Computed values

## InAl2Sb3 in I-4m2
DFT (LDA) results
mean atomic volume: 30.0 Å^3/atom

## trigonal Ga4Al2NSb5 in P3m1, no. 156
hybrid DFT (HSE06) results
mean atomic volume: 26.2 Å^3/atom

## CuInSnTe4 in I-4
hybrid DFT (HSE06) results
mean atomic volume: 33.8 Å^3/atom

## K3H2F in Immm, at 1.5 GPa
DFT-PBEsol results
mean atomic volume: 19.3 Å^3/atom

## tetragonal Hg3Zn2Te5 (mercury zinc telluride) in I-4m2, no. 119
DFT-PBEsol results
mean atomic volume: 31.7 Å^3/atom

## rhombohedral CdIrF6 (cadmium iridium fluoride) in R-3, no. 148
DFT (LDA) results
mean atomic volume: 12.0 Å^3/atom

## WFe2 in Fd-3m
hybrid DFT (HSE06) results
mean atomic volume: 13.4 Å^3/atom

## SbNS2F6 in C2/m
HSE06+D3(BJ) results
mean atomic volume: 17.0 Å^3/atom

## BaPtAlSn2 in Imm2
DFT (r2SCAN) results
mean atomic volume: 25.4 Å^3/atom

## trigonal Zn5S4Te in P3m1, no. 156, -3% uniaxial strain parallel to [1-100]
DFT-PBEsol results
mean atomic volume: 20.6 Å^3/atom

## monoclinic Rb2NaInCl4 (rubidium sodium indium chloride) in P2/m, no. 10
DFT (LDA) results
mean atomic volume: 29.0 Å^3/atom

## Li3Sb in Immm
DFT (LDA) results
mean atomic volume: 16.4 Å^3/atom
measured: Li3Sb (Fm-3m): volume = 17.75 Å³/atom (diffraction)